DFT results

Q: What does optB88-vdW give for TiO2(B) (space group C2/m) (+2.4% biaxial strain in the (010) plane, other dimensions held)?
A: The average electron effective mass is 1.98 m₀.
As measured, unstrained TiO2 (anatase, I41/amd) has an electron mass of 1 m_e (smallest effective mass, slightly oxygen-deficient).

Task: estimate the r2SCAN result for Na3OI (space group Pm-3m).
Answer: calculated direct band gap 2.554 eV

Task: estimate the PBE result for lithium manganese cobalt oxide (Li4MnCo3O8) (space group P2/m).
Answer: average volume per atom 8.5 Å³ per atom

Q: What does PBEsol give for ZrSi4C5 (space group P3m1)?
A: The calculated E_g is 0.76 eV.

Task: estimate the MACE-MPA-0 (machine-learned potential) result for ZrVMn intermetallic (space group Imma) (under uniaxial strain of +0.75% in the [010] direction).
Answer: strain energy 0.414 meV per atom and uniaxial tensile stress (negative in compression) 1.170 GPa

Task: estimate the PET-OMat-S (machine-learned potential) result for Hf2Zr3In (space group P-6m2).
Answer: shear modulus (VRH average) 43.19 GPa, VRH Young's modulus 112.1 GPa, elastic tensor component C11 147.0 GPa, elastic tensor component C12 67.55 GPa, elastic tensor component C13 56.46 GPa and elastic tensor component C33 179.8 GPa

Q: What does PBEsol give for Pd6Si2Ge (space group P-62c)?
A: The average volume per atom is 14.1 Å³ per atom.

Task: estimate the rigid-ion Morse (force field) result for cobalt magnesium aluminum oxide (CoMgAl4O8) (space group F-43m).
Answer: average volume per atom 9.4 Å³ per atom

Task: estimate the PBEsol result for GePb5 (space group I-4m2) (pressurized to 1 GPa).
Answer: unit-cell edge length a 4.666 Å, c lattice constant 20.27 Å, density 8.342 g cm⁻³ and average nearest-neighbor distance ⟨d_NN⟩ 2.851 Å

Q: What does PET-OMAD-S (machine-learned potential) give for zincblende BeO?
A: The average volume per atom is 6.9 Å³ per atom.
Experiment gives BeO (P63mc) a volume of 6.90 Å³/atom (diffraction).

Task: estimate the PBE+U result for sodium iron zinc fluoride (Na4Fe3ZnF12) (space group Im-3m).
Answer: unit-cell edge length a 8.211 Å

Q: What does PBE+D3(BJ) give for wurtzite ZnTe (space group P63mc)?
A: The average volume per atom is 28.5 Å³ per atom.
Experiment gives ZnTe (P63mc) a volume of 27.59 Å³/atom (diffraction).

Q: What does r2SCAN give for zirconium tantalum carbide (ZrTa2C3) (space group P-3m1) (under uniaxial strain of +1.6% in the [0001] direction)?
A: The average volume per atom is 11.8 Å³ per atom.

Task: estimate the TPSS result for ReSSe (space group R3m) (remark: doubtful: it includes the strain energy of another functional's geometry).
Answer: E_f -0.15 eV atom⁻¹

Q: What does PBEsol give for iron gallium carbide (Fe3GaC) (space group Pm-3m) ((111)-layered antiferromagnetic order)?
A: The density is 8.023 g cm⁻³ and the average nearest-neighbor distance ⟨d_NN⟩ is 2.012 Å.

Task: estimate the PBE result for Hf2Zr3N5 (space group R-3m) (+1.5% biaxial strain in the (0001) plane).
Answer: strain along the (0001) plane normal -1.274 %

Q: What does HSE06@PBE give for Sb2WO6 (space group Aea2) (+1.5% biaxial strain in the (010) plane)?
A: The calculated direct band gap is 2.567 eV.
Measurements on Sb2WO6 (P-1) find a band gap of 2.42 eV (nanostructure, UV-vis absorption edge of a suspension).

Q: What does MACE-MPA-0 (machine-learned potential) give for strontium molybdenum rhenium oxide (Sr2MoReO6) (space group Fm-3m)?
A: The polycrystalline P-wave velocity is 5.976 km s⁻¹, the aggregate shear-wave velocity V_S is 3.056 km s⁻¹ and the Debye temperature from elastic constants is 429.6 K.

Q: What does PBEsol give for Sr2CuSbO6 (space group Fm-3m)?
A: The E_f is -1.91 eV atom⁻¹.

Q: What does PBEsol give for ordered InP0.25Sb0.75 (space group P-4m2)?
A: The lowest optical-branch frequency at the BZ center (negative for an imaginary mode) is 35.40 cm⁻¹.

Q: What does PBEsol give for ordered HgS0.5Se0.5 (space group P3m1) (biaxially strained by -3.6% in the (0001) plane, cell otherwise fixed)?
A: The average nearest-neighbor distance ⟨d_NN⟩ is 2.515 Å, the d_min(S–first shell) is 2.479 Å and the longest S–neighbour distance in the first coordination sphere is 2.512 Å.

Task: estimate the PBEsol result for Ru2IrNi2Al5 intermetallic (space group P4mm).
Answer: E_f -0.73 eV atom⁻¹

Task: estimate the LDA result for ordered Ge0.2Si0.8C (space group I-4m2) (+1.6% biaxial strain parallel to (001)).
Answer: average electron effective mass 0.34 m₀

Q: What does PBEsol give for MgGeN2 (space group R-3m) (+2% biaxial strain in the (0001) plane)?
A: The average volume per atom is 9.8 Å³ per atom.

Q: What does optB88-vdW give for rhombohedral MoS2?
A: The average volume per atom is 18.2 Å³ per atom.
In experiments on it, the volume is 17.68 Å³/atom (diffraction).

Q: What does PBE give for BaSrTi2O6 (space group P4mm)?
A: The average electron effective mass is 0.64 m₀.

Q: What does vdW-DF2 give for ordered CdS0.875Se0.125 (space group P3m1)?
A: The average volume per atom is 27.9 Å³ per atom.

Task: estimate the PBEsol result for LaCuOSe (space group P4/nmm).
Answer: average electron effective mass 0.55 m₀

Task: estimate the revPBE result for Cd2MnO4 (space group Fmmm) (at 2.5 GPa).
Answer: calculated E_g 0.00 eV

Task: estimate the r2SCAN result for SiO2 (space group Cc) (under uniaxial strain of -4.5% in the [100] direction) (remark: doubtful).
Answer: hole effective mass m_h* harmonically averaged over directions 2.080 m₀

Task: estimate the PBEsol result for ordered ZnS0.8Se0.2 (space group R3m) (under uniaxial strain of +0.5% in the [1-100] direction).
Answer: hole effective mass m_h* harmonically averaged over directions 0.388 m₀, strain energy 0.074 meV per atom and uniaxial tensile stress (negative in compression) 0.625 GPa

Task: estimate the TPSS result for TiVO4 (space group P21/c) (-1.5% biaxial strain in the (001) plane, other dimensions held).
Answer: DOS within ~0.4 eV of E_F 0.348 states/eV per atom, spin polarisation of the electronic states near the Fermi level 96.74 % and maximum atom-resolved spin moment 0.951 Bohr magnetons